Simulation summary

r²SCAN gives TiNi2Al in Fm-3m an atomic volume of 12 Å^3/atom.
r2SCAN+D3(BJ) gives Sb2InSn in P4/mmm (-2% biaxial strain in the (001) plane) an atomic volume of 27 Å^3/atom.
GGA-PBEsol predicts that TiNb3CN3 in P3m1 (+0.8% biaxial strain in the (0001) plane) has an atomic volume of 11 Å^3/atom.
rev-vdW-DF2 predicts that Ga5Al3Se7S in P3m1, No. 156 has an atomic volume of 25 Å^3/atom.
GGA-PBEsol gives UFeS3 in Cmcm, No. 63 an atomic volume of 16 Å^3/atom.
CHGNet 0.3.0 (machine-learned potential) gives ZnTl3AsSe4 in P1, No. 1 (ε_biax = +0.5% in the (001) plane) (remark: doubtful: it relaxed to a cell whose proportions differ from the given one's by over 8%) an atomic volume of 30 Å^3/atom.
PET-OMat-S (machine-learned potential) gives La4NiO8 in Cmmm, No. 65 (under uniaxial strain of -0.5% in the [001] direction) an atomic volume of 14 Å^3/atom.
HSE predicts that Sr2Zr3O8 in C2/m, No. 12 (under 12 GPa) has an atomic volume of 14 Å^3/atom.
PET-MAD-S 1.6+D3(BJ) (machine-learned potential) gives epsilon-iron monosilicide in P213, No. 198 (under uniaxial strain of +1.5% in the [110] direction) an atomic volume of 11 Å^3/atom.
PET-MAD-S 1.6 (machine-learned potential) gives CoPdNi2Si4 in Pm, No. 6 (ε_biax = -3% in the (001) plane) an atomic volume of 12 Å^3/atom.
r²SCAN predicts that Rb2HgF6 in Fm-3m (+1.6% uniaxial strain along [001]) has an atomic volume of 18 Å^3/atom.
HSE gives Ni2Cu2In5Bi in P3m1, No. 156 an atomic volume of 19 Å^3/atom.
PET-OMat-S (machine-learned potential) gives Ti3Ru5 in P4/mmm, No. 123 an atomic volume of 15 Å^3/atom.
r2SCAN+rVV10 predicts that MgBi2O6 in P42/mnm (+2% biaxial strain in the (001) plane) has an atomic volume of 13 Å^3/atom.
r²SCAN gives Be2SSe in I-42d (-3% biaxial strain in the (100) plane) an atomic volume of 15 Å^3/atom.
HSE gives V7Ru in I4/mmm, No. 139 an atomic volume of 13 Å^3/atom.
LDA gives LaCu in P63/mmc an atomic volume of 23 Å^3/atom.
r²SCAN predicts that hafnium dioxide (HfO2) in Pbcn, No. 60 (under uniaxial strain of -1.5% in the [001] direction) has an atomic volume of 12 Å^3/atom. As measured, unstrained HfO2 (P21/c) has a volume of 11.53 Å³/atom (diffraction).
GGA-PBEsol gives Pb3STeSe in C2/m, No. 12 (ε_biax = -2.4% in the (100) plane) an atomic volume of 28 Å^3/atom.
MS-B86bl predicts that Rb2LaReN4 in I-4, No. 82 (under 1 GPa) has an atomic volume of 22 Å^3/atom.
r²SCAN predicts that LuHfN2 in R-3m has an atomic volume of 12 Å^3/atom.
r²SCAN predicts that Hg3Cd2Se5 in R-3m has an atomic volume of 24 Å^3/atom.
PET-OMat-S (machine-learned potential) gives FeSn5 in I4/mcm an atomic volume of 25 Å^3/atom.
r²SCAN gives ordered Zr0.5Ti0.5O2 in Pmmm, No. 47 (under uniaxial strain of +2.4% in the [010] direction) an atomic volume of 12 Å^3/atom.
GGA-PBEsol predicts that Hf6Zn4InPb in I4/mmm, No. 139 (ε_biax = +3% in the (001) plane) has an atomic volume of 19 Å^3/atom.
PET-OMat-S (machine-learned potential) predicts that A-type lutetium(III) oxide in P-3m1, No. 164 has an atomic volume of 13 Å^3/atom. Measurements on Lu2O3 (I213) find a volume of 13.94 Å³/atom (diffraction).
r²SCAN gives Cd2SnPbP3Bi in P1, No. 1 an atomic volume of 29 Å^3/atom.
PET-OMat-S (machine-learned potential) gives nickel (Ni) in Fm-3m, No. 225 an atomic volume of 11 Å^3/atom. Experiment gives it a volume of 10.94 Å³/atom (diffraction).
SevenNet-0 (machine-learned potential) predicts that Fe9Co2Pd in P4/mmm, No. 123 has an atomic volume of 12 Å^3/atom.
GAM gives Ni2W2Si3Ge in P4mm, No. 99 an atomic volume of 13 Å^3/atom.
r²SCAN gives In2Ga3As2Bi3 in Imm2, No. 44 (ε_biax = -0.75% in the (001) plane) an atomic volume of 30 Å^3/atom.
rVV10 predicts that CH3F2NOS in P-1, No. 2 (under 2 GPa) has an atomic volume of 10 Å^3/atom.